Calculations on the Ti-Co-Pt compound TiCo4Pt3 in I4/mmm (at p = 9 GPa) with WC yield a calculated band gap of 0.00 eV.
Calculations on BeCd3S4 (beryllium cadmium sulfide) in I-42m (uniaxially strained by +1% along [110]) with AM05 yield a calculated band gap of 1.64 eV.
Calculations on triclinic cupric tungstate (uniaxially strained by +3% along [001]) with SOGGA yield a calculated band gap of 0.00 eV. In the lab, unstrained CuWO4 (triclinic, wolframite-related, P-1) shows a band gap of 2.3 eV (300 K, optical absorption).
Calculations on CsRb3Cu2Sn2 in Pm with DFT-LDA yield a calculated band gap of 0.00 eV.
Calculations on Hf2VS5Te in P3m1 with r²SCAN+rVV10 yield a calculated band gap of 0.00 eV.
With HSE06 hybrid DFT, we obtain for the Ta-Ti compound TaTi6 in I4/mmm a calculated band gap of 0.00 eV.
With HSE06 hybrid DFT, we obtain for BaCu2O2 (barium copper oxide) in I41/amd ((110) in-plane biaxial strain of +3%) a calculated band gap of 2.89 eV.
With HSE06 hybrid DFT, we obtain for the Rh-Sn-Pb compound Rh6SnPb in Cm a calculated band gap of 0.00 eV.
Calculations on C18H14N2S4 in P21/c ((100) in-plane biaxial strain of +0.5%) with DD-r²SCANH yield a calculated band gap of 3.91 eV.
Calculations on Co2Sb3 in R-3c with HSE06 hybrid DFT yield a calculated band gap of 0.00 eV.
Calculations on Y3ScGa4O12 in Pm (on the lattice of Y3ScAl4O12) with HSE06 hybrid DFT yield a calculated band gap of 6.83 eV.
With HSE06 hybrid DFT, we obtain for Cs2Rb2AgAuP2 in C2 a calculated band gap of 1.63 eV.
Calculations on C4H9PO4Se in Pc (at p = 4 GPa) with DFT-LDA yield a calculated band gap of 3.56 eV.
Calculations on the La-Zn-Ag-Ga compound La4ZnAg2Ga in R3m (ordered R3m structure with 75% unlike-atom pairs) with r2SCAN meta-GGA yield a calculated band gap of 0.00 eV.
With HSEsol, we obtain for Ca3LuNP2 in Immm a calculated band gap of 1.09 eV.
Calculations on tribarium tungstate in Fm-3m (at p = 10 GPa) with DD-r²SCANH yield a calculated band gap of 4.82 eV.